| formula | symmetry | theory | result | lab value |
|---|---|---|---|---|
| Sc2Co5SnSi2 | P4/mbm | r2SCAN meta-GGA | magnetization 0.20 T; spin polarisation at the Fermi level 60 % | - |
| Cu7P12S9Br7 | No. 186 | r2SCAN meta-GGA | elastic constant C11 53.1 GPa; elastic constant C12 23.1 GPa; elastic constant C13 14.8 GPa; elastic constant C33 29.5 GPa; elastic constant C44 10.9 GPa | - |
| Mn3CrSe6 | R-3 | r2SCAN meta-GGA | incompressibility 51 GPa | - |
| Bi2InCa3N | No. 71 | r2SCAN+rVV10 | magnitude of the Bi quadrupole coupling constant 432 MHz; highest zero-field quadrupole resonance frequency of the Bi nuclei 70.9 MHz; electric field gradient Vzz at N 8.41 ×10²¹ V/m²; asymmetry parameter of the electric field gradient at N 0.26; magnitude of the N quadrupole coupling constant 4.16 MHz; highest zero-field quadrupole resonance frequency of the N nuclei 3.39 MHz | - |
| Rh2V3Ta3 | No. 25 | r2SCAN meta-GGA | number of 5d electrons per tantalum atom in filled states 4.1; centre of gravity of the occupied Ta 5d states with respect to the Fermi energy -2.53 eV; number of 3d electrons per vanadium atom in filled states 3.9; centre of gravity of the occupied V 3d states with respect to the Fermi energy -1.70 eV; number of 4d electrons per rhodium atom in filled states 8.1; centre of gravity of the occupied Rh 4d states with respect to the Fermi energy -3.56 eV | - |
| SnPt2MgSr | No. 119 | r2SCAN meta-GGA | elastic constant C11 114 GPa; elastic constant C12 70.1 GPa; elastic constant C13 79.9 GPa; elastic constant C33 145 GPa; elastic constant C44 30.3 GPa; elastic constant C66 29.2 GPa | - |
| Ga3Pt4Ca2Sb | No. 115 | r2SCAN meta-GGA | L* value 83; a* value 2; b* coordinate in CIELAB colour space 6; C*ab 7 | - |
| La2NI2F | No. 72 | r2SCAN+rVV10 | E_hull 0.0 meV atom⁻¹; cohesive energy 5.40 eV atom⁻¹; ρ 5.84 g/cm3; formation energy per atom including spin-orbit coupling -2.550 eV atom⁻¹ | - |
| CdCsAs | No. 129 | HSE06 hybrid DFT | calculated smallest direct band-gap energy Eg,dir 0.89 eV; calculated SOC-corrected band gap 0.70 eV | - |
| NiCu2S3 | No. 44 | r2SCAN meta-GGA | magnitude of the Ni quadrupole coupling constant 4.58 MHz; highest zero-field quadrupole resonance frequency of the Ni nuclei 2.33 MHz | - |
| Rh4CoV4 | No. 139 | r2SCAN meta-GGA | calculated band-gap energy 0.00 eV | - |
| tantala (Ta2O5) | No. 8 | r2SCAN meta-GGA | modulus of rigidity 78.6 GPa; Young's modulus E 200 GPa; Poisson ratio (ν) 0.27; ρ 8.20 g/cm3; bulk modulus B 146 GPa; universal elastic anisotropy index 0.54 | Ta2O5 (orthorhombic): density 8 g/cm³; Ta2O5 (phase not stated): shear modulus 58 GPa (effective C44 of textured sputtered film, surface acoustic waves), Young's modulus 144 GPa (film, dual ion beam sputtered, after annealing), Poisson's ratio 0.29 (film) |
| Sn2Al3PdMg3 | No. 189 | r2SCAN meta-GGA | unscreened free-electron (Drude) plasma energy 4.64 eV; lowest of the three principal unscreened plasma energies 3.81 eV; lowest volume plasmon energy Ep 14.46 eV; localised surface plasmon Q factor (−ε1/ε2) for 633 nm light 0.07; solar absorptance of an opaque sample 36 %; VLT (10 nm film) 11 % | - |
| OsCs2Br2F4 | No. 69 | r2SCAN+rVV10 | effective hole mass parallel to a 2.0 mₑ; hole eff. mass (c direction) 3.1 mₑ | - |
| Pd2RhY3 | No. 65 | r2SCAN meta-GGA | average volume per atom 20.9 Å^3/atom | - |
| Ni6SiSe2 | No. 107 | r2SCAN meta-GGA | mean net atomic charge of Ni from Bader analysis 0.07 e; mean net atomic charge of Si from Bader analysis 0.47 e; mean net atomic charge of Se from Bader analysis -0.44 e | - |
| Cs2TeS2 | No. 36 | r2SCAN + spin-orbit coupling | VB spin splitting 0.00 meV; conduction band spin-splitting energy 21 meV | - |
| Al6Sr3Ba2 | No. 187 | r2SCAN meta-GGA | magnetization 0.006 T; spin polarisation at the Fermi level -12 % | - |
| Y2Ni2Au | P4/mbm | r2SCAN meta-GGA | hyperbolic bandwidth 0.00 eV; average imaginary part of the interband relative permittivity (800–2500 nm) 36 | - |
| IrRhNbMg | No. 216 | r2SCAN meta-GGA | mean net atomic charge of Mg from Bader analysis 1.61 e; mean net atomic charge of Nb from Bader analysis 1.42 e; mean net atomic charge of Rh from Bader analysis -1.15 e; mean net atomic charge of Ir from Bader analysis -1.87 e | - |
| AuK4Br2Cl | No. 10 | r2SCAN+rVV10 shifted to the HSE06 gap | energy at which direct absorption first reaches 1 per micrometre 3.82 eV; calculated optical absorption onset relative to Eg 0.00 eV; energy at which direct absorption first reaches 10 per micrometre 3.96 eV; absorption coefficient at 589 nm from direct transitions 0.00 per μm; maximum theoretical PV efficiency for a 0.5-micrometer-thick absorber (direct absorption only) 0.2 % | - |
| CuCa2GeSi2 | No. 69 | r2SCAN meta-GGA | elastic constant C44 38.6 GPa; elastic constant C55 73.3 GPa; elastic constant C66 37.5 GPa | - |
| RuCo4Sc5 | No. 123 | r2SCAN meta-GGA | volume dependence of the magnetic moment, ∂ln m/∂ln V 1.97; bulk modulus B 106 GPa | - |
| Cs2MnC2O6 | No. 166 | r2SCAN+U | magnetization M 0.00 Bohr magnetons per atom | - |
| MnCs2P2O7 | No. 62 | r2SCAN+U | average volume of cesium atoms by Bader partitioning 36.7 Å³; average volume of manganese atoms by Bader partitioning 11.6 Å³; average volume of phosphorus atoms by Bader partitioning 2.9 Å³; average volume of oxygen atoms by Bader partitioning 17.4 Å³ | - |
| W2VNb5 | No. 139 | r2SCAN meta-GGA | N(EF) including spin-orbit coupling 1.04 per eV per atom; cohesive energy with SOC 6.44 eV atom⁻¹ | - |
| Cu2Ba2As3 | No. 63 | r2SCAN+rVV10 | average volume of barium atoms by Bader partitioning 26.6 Å³; average volume of copper atoms by Bader partitioning 17.0 Å³; average volume of arsenic atoms by Bader partitioning 28.8 Å³ | - |
| PbAuSb | No. 186 | r2SCAN+rVV10 | electric field gradient Vzz at Pb 10.0 ×10²¹ V/m²; asymmetry parameter of the electric field gradient at Pb 0.00; electric field gradient Vzz at Sb 1.51 ×10²¹ V/m²; asymmetry parameter of the electric field gradient at Sb 0.00; magnitude of the Sb quadrupole coupling constant 19.8 MHz; highest zero-field quadrupole resonance frequency of the Sb nuclei 5.93 MHz | - |
| InHf2ScC | No. 123 | r2SCAN meta-GGA | electric field gradient Vzz at Sc -9.28 ×10²¹ V/m²; asymmetry parameter of the electric field gradient at Sc 0.00; magnitude of the Sc quadrupole coupling constant 49.3 MHz; highest zero-field quadrupole resonance frequency of the Sc nuclei 10.6 MHz; electric field gradient Vzz at Hf -61.4 ×10²¹ V/m²; asymmetry parameter of the electric field gradient at Hf 0.19 | - |
| Ni3Mn | No. 194 | r2SCAN meta-GGA | unscreened free-electron (Drude) plasma energy 5.43 eV; localised surface plasmon Q factor (−ε1/ε2) for 633 nm light 0.09; solar absorptance of an opaque sample 37 %; VLT (10 nm film) 19 %; hyperbolic bandwidth 0.00 eV; average imaginary part of the interband relative permittivity (800–2500 nm) 30 | - |
| YMgIr2Ga2 | P-3m1 | r2SCAN meta-GGA | N(EF) including spin-orbit coupling 0.21 per eV per atom | - |
| strontium stannate (SrSnO3) | No. 63 | HSE06 hybrid DFT | calculated band-gap energy 4.13 eV | SrSnO3 (Pnma): band gap 3.9 eV (powder, 295 K, UV-Vis-NIR reflectance) |